Calculated properties

According to r2SCAN0, Ag6Si2O7 (P2/c) (+1.5% uniaxial strain along [010]) has a calculated direct gap Eg,dir of 2.727 eV and a median of the energy distribution of optical transitions of 8.694 eV. As measured, MoTe2 (P21/m) has a formation enthalpy of -84 kJ/mol (powder, 298.15 K, quoted from O'Hare and Hope). At the rev-vdW-DF2 level, hexagonal MoTe2 (P63mc) shows a formation enthalpy of -0.10 eV atom⁻¹. According to r2SCAN meta-GGA, monoclinic Ca2Pt6Si (C2/m) has a V/N of 17.6 Å^3/atom. At the SCAN level, AgMnSe2 (R3m) (remark: doubtful: it includes the strain energy of another functional's geometry) shows a formation enthalpy of -0.42 eV atom⁻¹. According to SG4, trigonal Ni3In2 (P-3m1) has an average DOS within approximately ±0.2 eV of the Fermi level of 0.829 states/eV per atom. At the rev-vdW-DF2 level, monoclinic NiPS3 (C2/m) (uniaxial strain ∥ [100]: +1%) (remark: doubtful) shows an average electron effective mass of 1.24 m_e. Experiment gives VPt3 (Pm-3m) a volume of 14.49 Å³/atom (diffraction). According to DFT (PBEsol), hexagonal VPt3 (P63/mmc) (ISPIN = 1) has a V/N of 14.4 Å^3/atom. According to PBEsol+SOC, cubic CrNi3S4 (P-43m) has an average DOS within approximately ±0.2 eV of the Fermi level of 1.051 states/eV per atom, a maximum site-projected spin moment of 0.147 Bohr magnetons and a largest single-atom μ_orb (magnitude) of 0.014 Bohr magnetons. At the r2SCAN meta-GGA level, cubic Ti6ZnGa (Pm-3) ((001)-plane biaxial strain: +3%) shows a V/N of 16.8 Å^3/atom. According to HSE06+D3, tetragonal CS2 (P42/mnm) (at p = 1.5 GPa) has a lowest ω_opt(Γ) (< 0 if imaginary) of 58.64 cm⁻¹. At the r2SCAN meta-GGA level, Ba2MgMoO6 (Fm-3m) shows a V/N of 13.3 Å^3/atom. According to DFT (PBEsol), orthorhombic Nb6Cr2Sn (Imm2) ((001)-plane biaxial strain: -3%) has a V/N of 16.0 Å^3/atom. According to SOGGA11, tetragonal Mg2AgAlS4 (I-4) has a configurational energy (I-42m ordering taken as zero) of 13.64 meV per atom. Experiment gives Cs2AgBiBr6 (Fm-3m) a smallest direct gap of 2.5 eV (film, optical absorption). According to SCAN, cubic Cs2AgBiBr6 (Fm-3m) ((001)-plane biaxial strain: +2.4%) has a calculated direct gap Eg,dir of 2.502 eV. At the rSCAN level, rhombohedral K3RbCdP2 (R3m) shows a V/N of 37.4 Å^3/atom. At the N12 level, Ni6CuGe (P-6m2) (+3% uniaxial strain along [1-100], other dimensions held) shows an average DOS within approximately ±0.2 eV of the Fermi level of 1.274 states/eV per atom, an electron spin polarization in an energy window around EF of -37.61 % and a maximum site-projected spin moment of 0.209 Bohr magnetons.